Calculated properties

When neutral V_F (next to 4 Cs and 2 K) in tetragonal ordered Cs0.5K0.5F (#123) (32-atom cell, chemical potentials of the pure elements) is calculated with vdW-DF2 (remark: doubtful: it includes the strain energy of another functional's geometry), the formation energy is 7.05 eV. We ran GFN1-xTB (tight binding) on a neutral Si interstitial in GeSi2 (I-4m2) (30-atom cell) and found that its calculated widest gap in the density of states around E_F is 0.520 eV and its calculated occupied-unoccupied gap is 0.000 eV. Experiment gives Mg2Sn (Fm-3m) a formation enthalpy of -75 kJ/mol (experimental value quoted from earlier work). When antifluorite magnesium stannide (#225) is calculated with GGA-PBEsol (remark: doubtful: it includes the strain energy of another functional's geometry), the enthalpy of formation is -0.22 eV atom⁻¹. When Bi_Si in β-yttrium pyrosilicate (1/6 substitution) is calculated with r2SCAN meta-GGA, the cell spin magnetic moment is 1 μ_B and the maximum atom-resolved spin moment is 0.328 μ_B. When orthorhombic Nb2SC (#44) is calculated with GGA-PBE (remark: without LO-TO splitting), the highest Γ-point phonon frequency is 535 cm^-1. We ran revPBE on monoclinic Co2Au2In3Al3 (#6) and found that its enthalpy of formation is -0.13 eV atom⁻¹. When neutral V_Sn in a sheet of ordered Sn0.5Ge0.5Se2 (36 atoms per supercell) is calculated with RPBE, the WF is 5.44 eV. We ran rev-vdW-DF2 on neutral Ge_Bi (site 2 of 2) in trigonal GeBi4Te7 (#164) (36 atoms per supercell) and found that its average outward movement of the atoms coordinating the defect site is -0.116 angstrom and its largest host-atom relaxation distance is 0.169 angstrom. When neutral Li_i in trigonal Ge2Si3C3Sn2 (#156) (30 atoms per supercell) is calculated with PW91, the average DOS within approximately ±0.4 eV of the Fermi level is 0.141 states/eV per atom. When cinnabar-type mercury telluride is calculated with r2SCAN meta-GGA, the a-axis lattice constant is 4.685 angstrom and the cell length c is 10.41 angstrom. We ran GGA-PBE on tetragonal PdZnAl4 (#97) and found that its average DOS within approximately ±0.2 eV of the Fermi level is 0.365 states/eV per atom. We ran SCAN on triclinic GeSn3PO7 (#1) (near configuration) (remark: doubtful: it includes the strain energy of another functional's geometry) and found that its pair interaction energy (negative = attractive) is -1.999 eV. When a sheet of 2H-niobium disulfide (#194) (2-layer slab) is calculated with rSCAN, the average DOS within approximately ±0.2 eV of the Fermi level is 0.842 states/eV per atom. When tetragonal NaScO2 (#141) is calculated with r2SCAN meta-GGA, the a-axis lattice constant is 4.400 angstrom and the cell length c is 9.346 angstrom. When neutral V_Ti in orthorhombic HfZrTi2O8 (#21) (36 atoms per supercell) is calculated with HSE06 hybrid DFT, the calculated occupied-unoccupied gap is 2.609 eV, the cell spin magnetic moment is 2 μ_B and the maximum atom-resolved spin moment is 0.571 μ_B. When a sheet of rhombohedral BiSbSeTe2 (#160) (1L nanosheet) is calculated with r2SCAN+D4 (remark: doubtful), the E_vac − E_VBM is 5.32 eV. When the orthorhombic NaBiSSe (100) surface (#31) (8.4-Å-thick slab) is calculated with PBE0@PBE, the calculated bandgap energy is 1.94 eV. When the (11-20) surface of PdAuSn2 (P-3m1) (4.2 Å film) is calculated with GGA-PBEsol, the WF is 4.42 eV. When tetragonal Hf5C2N3 (#139) is calculated with GGA-PBEsol, the enthalpy of formation is -1.63 eV atom⁻¹. When neutral V_Si (5-fold site) in tetragonal LaIrSi3 (#107) (25-atom cell, chemical potentials of the pure elements) is calculated with r2SCAN meta-GGA, the formation energy is 1.83 eV. We ran DFT-LDA on the B27 titanium monosilicide (100) surface (9.6-Å-thick slab) and found that its WF is 3.24 eV. When rhombohedral Ag2HN (#160) is calculated with PBE+D4, the calculated bandgap energy is 0.00 eV. When Zn_Ga (site 2 of 2) in monoclinic GaAl2P3 (#8) (25% Zn doping) is calculated with GGA-PBE, the a-axis lattice constant is 20.16 angstrom, the lattice parameter b is 3.872 angstrom, the cell length c is 6.407 angstrom, the average distance from the dopant site to its 4 nearest neighbors is 2.379 angstrom and the ΔV/V (per-atom volumes) is -0.249 %. We ran WC on L10 CuNi (remark: doubtful) and found that its average DOS within approximately ±0.4 eV of the Fermi level is 1.179 states/eV per atom, its Drude plasma energy ħω_p averaged over directions is 5.648 eV, its Drude plasma frequency for light polarized in the basal plane is 5.902 eV, its Drude plasma energy ħω_p along the c axis is 5.103 eV, its directionally averaged resistivity–mean free path product is 6.766 10⁻¹⁶ Ω m² and its product of resistivity and electron mean free path in the ab plane is 5.997 10⁻¹⁶ Ω m². When neutral Si_Sn in orthorhombic ordered Sn0.25Si0.75 (#63) (32 atoms per supercell) is calculated with r2SCAN meta-GGA, the average outward movement of the atoms coordinating the defect site is -0.161 angstrom and the largest host-atom relaxation distance is 0.174 angstrom. We ran PBE+D3(BJ) on the B1 silver bromide (001) surface (11.7-Å-thick slab) and found that its surface energy per unit area is 0.33 J m-2. When a sheet of monoclinic HfSeS (#8) (2-layer slab) is calculated with PBE+D3(BJ), the EA is 5.09 eV. When neutral V_Si (next to 4 Mo, 5 Si and 1 W) in orthorhombic WMo2Si6 (#21) (36-atom cell, chemical potentials of the pure elements) is calculated with PET-MAD-S 1.6 (machine-learned potential), the formation energy is 0.66 eV. When the orthorhombic Pb3S2Se (001) surface (#71) (6.3-Å-thick slab) is calculated with GGA-PBEsol, the calculated bandgap energy is 0.00 eV. As measured, CaCl2 (C35, Pnnm) has a density of 2.152 g/cm³. When cubic calcium chloride (#225) is calculated with r2SCAN meta-GGA, the a-axis lattice constant is 6.702 angstrom, the crystal density is 2.449 g/cm3, the mean nearest-neighbour distance is 2.902 angstrom and the shortest nearest-neighbor distance is 2.902 angstrom. We ran GGA-PBEsol on La2Y2ScAl3O12 (P-4) and found that its atomic volume is 11.0 Å³/atom. When CoNiIrSi6 (Imm2) is calculated with PET-OMat-S (machine-learned potential), the B_0 is 169 GPa.